DFT results

DFT-HSE06 run on CuNiV4O12 (C2, #5) finished: volume per atom = 13.2 Å³ per atom
DFT-r2SCAN run on AuBe (P213, #198) finished: volume per atom = 12.9 Å³ per atom; vs expt.: volume = 12.71 Å³/atom (diffraction)
DFT-r2SCAN run on ordered Mg0.75Zn0.25S (I-42m, #121) finished: volume per atom = 21.8 Å³ per atom
DFT-PBEsol run on Sr2La2O5 (Cmcm, #63) finished: volume per atom = 17.1 Å³ per atom